DFT results

Cs₂SiF₆ (cesium silicofluoride) [Fm-3m, No. 225] by hybrid DFT (HSE06) (remark: doubtful: it includes the strain energy of another functional's geometry) → ΔE_f -3.3 eV/atom [experiment: formation enthalpy = -2801 kJ/mol (298 K)]
NaBiHf₂O₆ [C2/m, No. 12] by mBJ → computed minimum vertical band gap 4.571 eV
NaPdSb [P6₃/mmc, No. 194] by DFT (r2SCAN) (remark: doubtful) → electronic density of states near the Fermi level (within about 0.2 eV) 0.484 states/eV per atom
Hf₂Zr₂N₃ [R3m, No. 160], uniaxial [0001] strain of -0.8% by DFT (r2SCAN) → lattice constant a 3.213 angstrom, c 31.58 angstrom, calculated density 10.26 g/cm³, average nearest-neighbor distance 2.256 angstrom, shortest N–neighbor distance in the first coordination shell 2.216 angstrom, largest N–ligand distance in the first coordination shell 2.299 angstrom
HgAlNO [Pmma] by LAK → average electron effective mass 0.58 mₑ
BaSrTi₂O₆ (BST 50/50) [P4/mmm, No. 123], lattice parameters set to BaSrZr₂O₆ values by DFT-PBEsol (remark: doubtful) → average electron effective mass 0.65 mₑ
C₃H₂₀Cl₂N₂O₅Pt [P-1, No. 2] by rVV10 → V/N 9 A^3/atom [experiment: volume = 9.32 Å³/atom (150 K, diffraction)]
Sc5C3N [P63mc] by DFT-PBEsol → G_VRH 34.31 GPa, VRH-averaged elastic modulus E 94.30 GPa, elastic tensor component C11 172.4 GPa, elastic tensor component C12 118.1 GPa, elastic tensor component C13 91.23 GPa, elastic tensor component C33 180.4 GPa